First-principles data

Within r2SCAN+D3(BJ), a (11$\bar{2}$0)-oriented GaAlNP surface (P3m1) (8.7 Å thick) is found to have an ionization energy of 5.19 eV.
A substitutional bismuth impurity at the selenium site (site 1 of 4) in TaMoSe$_{4}$ (P$\bar{3}$m1) (x_Bi = 12.5%) was studied in r2SCAN meta-GGA (remark: doubtful: the average over energy may be far from the value at the Fermi level itself, and can even change the other way), where its N(E) within ~0.4 eV of E$_{F}$ equals 0.273 states/eV per atom.
Measurements on bulk WMoSe4 (alloy, P63/mmc) find a smallest direct gap of 1.56 eV (optical absorption at room temperature). Within revPBE, a two-dimensional structure of WMoSe$_{4}$ (Pmmn) (number of layers: 1) is found to have a calculated lowest direct band-gap energy E$_{dir}$ of 1.518 eV.
Within DFT (PBE), a (100)-oriented TaRe surface (Cmmm) (7.9 Å thick) is found to have a N(E) within ~0.2 eV of E$_{F}$ of 1.037 states/eV per atom.
CsRbPtCl$_{6}$ (F$\bar{4}$3m) was studied in DFT (PBE), where its atomic volume equals 31.3 A^3/atom.
Within HSE06 hybrid DFT, InGaSbP (Cm) (remark: doubtful: it includes the strain energy of another functional's geometry) is found to have a mixing energy relative to InGaSb$_{2}$ and InGaP$_{2}$ in the P3m1 structure of 6.628 meV/atom.
a (0001)-oriented hcp Hf surface (P6$_{3}$/mmc) (22.7 Å thick) was studied in DFT (PBE), where its surface formation energy equals 1.72 J m-2.
Within WC, GdTl$_{3}$ (Pm$\bar{3}$m) is found to have a magnetization M of 1.76 Bohr magnetons per atom.
A two-dimensional structure of PtZnO$_{2}$ (P4/nmm) (number of layers: 1) was studied in DFT (PBE), where its E$_{vac}$ − E$_{CBM}$ equals 5.05 eV.
TaNbTe4Se4 (P2) was studied in HSE06 hybrid DFT, where its calculated E$_{g}$ equals 0.00 eV.
Within DFT (PBEsol), a substitutional phosphorus impurity at the oxygen site in Sc$_{2}$BiO$_{4}$Cl (P4/mmm) (x_P = 25%) is found to have a calculated largest energy gap near the Fermi level of 1.171 eV and a calculated energy gap between occupied and unoccupied states of 0.000 eV.
A neutral germanium-on-gold antisite defect in ScAuGe (P6$_{3}$mc) (36-atom supercell) was studied in DFT (PBE), where its average outward relaxation of the first-neighbor shell around the defect equals -0.042 Å and its greatest distance moved by any host atom equals 0.201 Å.
Within MACE-MPA-0 (machine-learned potential), Y$_{2}$CdZrO$_{6}$ (P2$_{1}$/c) is found to have a ΔH$_{f}$ of -3.05 eV per atom.
Within r2SCAN meta-GGA, a (100)-oriented In$_{2}$GaP$_{3}$ surface (I$\bar{4}$m2) (4.0 Å thick) is found to have an ionization energy of 5.55 eV.
Within DFT-LDA, a (0001)-oriented quartz-type GeO$_{2}$ surface (7.7 Å thick) is found to have an E$_{vac}$ − E$_{CBM}$ of 5.91 eV.
A neutral C interstitial in α-ZrSi (Pnma) (32-atom cell) was studied in DFT (PBE), where its N(E) within ~0.4 eV of E$_{F}$ equals 0.330 states/eV per atom.
Within rSCAN, Ga$_{2}$Al$_{3}$As$_{2}$P$_{3}$ (Cm) (remark: doubtful: it includes the strain energy of another functional's geometry) is found to have a ΔH$_{f}$ of -0.62 eV per atom.
A neutral silicon-on-cobalt antisite defect (next to 6 Co, 1 Ge and 6 Si) in Co$_{4}$GeSi$_{3}$ (R3) (supercell size: 32 atoms, reference: pure elements) was studied in DFT (PBE), where its defect formation energy equals 3.31 eV.
Within MACE-MPA-0 (machine-learned potential), TaNbW$_{2}$ (P2/m) is found to have a ΔH$_{f}$ of -0.06 eV per atom.
KCoO$_{2}$ (Cmme) was studied in DFT (PBEsol) (remark: doubtful), where its calculated largest energy gap near the Fermi level equals 0.457 eV and its calculated energy gap between occupied and unoccupied states equals 0.457 eV.
Within DFT (PBE), PdPtS$_{2}$ (P2/m) is found to have a minimum nearest-neighbour distance of 2.325 Å.
a (010)-oriented Ga$_{5}$P$_{4}$As surface (Cm) (3.9 Å thick) was studied in DFT (PBEsol), where its surface formation energy equals 0.67 J m-2.
RuCo5 (C2/m) was studied in PET-OMat-S (machine-learned potential), where its atomic volume equals 11.4 A^3/atom.
a (110)-oriented LiZn surface (Pm$\bar{3}$m) (8.6 Å thick) was studied in PET-OMat-S (machine-learned potential), where its surface formation energy equals 0.55 J m-2.
Within DFT (PBEsol), a (110)-oriented YPbPS surface (P4/mmm) (11.5 Å thick) is found to have a surface formation energy of 0.54 J m-2.
Within HSE06@PBE, SnSi$_{4}$C$_{5}$ (Imm2) is found to have a calculated largest energy gap near the Fermi level of 1.726 eV and a calculated energy gap between occupied and unoccupied states of 1.726 eV.
Within DFT-LDA, the (010) surface of PtPd3Ni2Si3 (Amm2) (5.3 Å film) is found to have a WF of 4.77 eV.
Within DFT (PBEsol), Mg$_{4}$SnGeSi$_{2}$N$_{8}$ (P1) is found to have an atomic volume of 11.7 A^3/atom.
Within DFT (PBEsol), a (110) film of Si2N2O (about 9 Å thick, with As for the outermost N) is found to have an E$_{vac}$ − E$_{CBM}$ of 4.64 eV.
In the lab, GaAs (zinc-blende, F-43m) shows a surface energy of 0.86 J/m² ((110) face). a (11$\bar{2}$0)-oriented wurtzite GaAs surface (P6$_{3}$mc) (4.0 Å thick) was studied in PW91, where its surface formation energy equals 0.42 J m-2.
a (100)-oriented HfTi$_{3}$ surface (Imm2) (4.5 Å thick) was studied in DFT (PBEsol), where its mean nearest-neighbour distance equals 2.734 Å, its slab thickness between the outermost nuclei equals 2.948 Å and its minimum nearest-neighbour distance equals 2.709 Å.
As measured, Ag (Fm-3m) has a volume of 16.87 Å³/atom (diffraction). Ag was studied in DFT-LDA, where its atomic volume equals 16.0 A^3/atom.